As measured, HfO2 (P21/c) has a volume of 11.53 Å³/atom (diffraction). According to HSE, m-HfO2 has a volume of 11.4 Å³/atom. At the rev-vdW-DF2 level, rhombohedral Hf2PtTe6 (space group No. 148) shows a volume of 29.5 Å³/atom. Experiment gives Cs2IrF6 (P-3m1) a volume of 18.78 Å³/atom (296 K, diffraction). At the GGA-PBEsol level, trigonal Cs2IrF6 (space group No. 164) shows a volume of 18.5 Å³/atom. At the r²SCAN level, rhombohedral Sc6TaO12 (space group No. 148) shows a volume of 11.5 Å³/atom. As measured, unstrained ZrPtSi (Pnma) has a volume of 16.17 Å³/atom (295 K, diffraction). At the optPBE-vdW level, orthorhombic ZrPtSi (space group No. 62) (+3.6% [100] uniaxial strain) shows a volume of 17.0 Å³/atom. At the HSE level, orthorhombic YTaIr2Sb2 (space group No. 31) shows a volume of 21.2 Å³/atom. In the lab, C5FeO5 (C2/c) at ambient pressure shows a volume of 16.01 Å³/atom (diffraction). At the rVV10 level, C5FeO5 (space group C2/c) (at 1 GPa) shows a volume of 14.1 Å³/atom. At the OFR2 level, Sc2Ti2O7 (space group Fd-3m) shows a volume of 10.6 Å³/atom. At the r²SCAN level, rhombohedral Sr2AsI (space group No. 166) shows a volume of 36.2 Å³/atom. According to r²SCAN, tetragonal CaPt3B (space group No. 99) has a volume of 15.7 Å³/atom. At the r2SCAN+SOC level, RbNaPb2Sb2 (space group P3m1) shows a volume of 36.6 Å³/atom. At the GGA-PBEsol level, monoclinic Ca2Ta3O8 (space group No. 12) shows a volume of 13.1 Å³/atom.